CaLuAlO₄ (P4/nmm, no. 129)
functional: r2SCAN
theoretical least direct gap: 4.88 eV

SrTaO₂N (strontium tantalum oxynitride) (Cc, no. 9)
functional: HSE06
theoretical least direct gap: 2.43 eV
density: 7.95 g/cm³
energy above competing phases: -39 meV/atom
experiment: SrTaO2N (tetragonal perovskite, I4/mcm): band gap 2.1 eV (powder, diffuse reflectance)

Ca₂Pb (dicalcium plumbide) (Fm3̄m, no. 225)
functional: HSE06
theoretical least direct gap: 1.20 eV
experiment: Ca2Pb (Pnma): band gap 0.46 eV (temperature dependence of resistivity)

Li₅TaO₅ (I4̄, no. 82)
functional: r2SCANh
theoretical least direct gap: 5.57 eV
density: 5.02 g/cm³
energy above competing phases: 53 meV/atom

CaLuAgTe₃ (R3m, no. 160)
functional: HSE06
theoretical least direct gap: 2.53 eV

Li4Be3Ge2O9 (P63cm)
functional: r2SCANh
theoretical least direct gap: 7.19 eV
density: 4.08 g/cm³
energy above competing phases: 69 meV/atom

CuPS (Pnma, no. 62)
functional: HSEsol
theoretical least direct gap: 0.66 eV
density: 4.12 g/cm³
energy above competing phases: 20 meV/atom

YCu₃Al₄O₁₂ (Ia3̄, no. 206)
functional: r2SCAN
theoretical least direct gap: 0.64 eV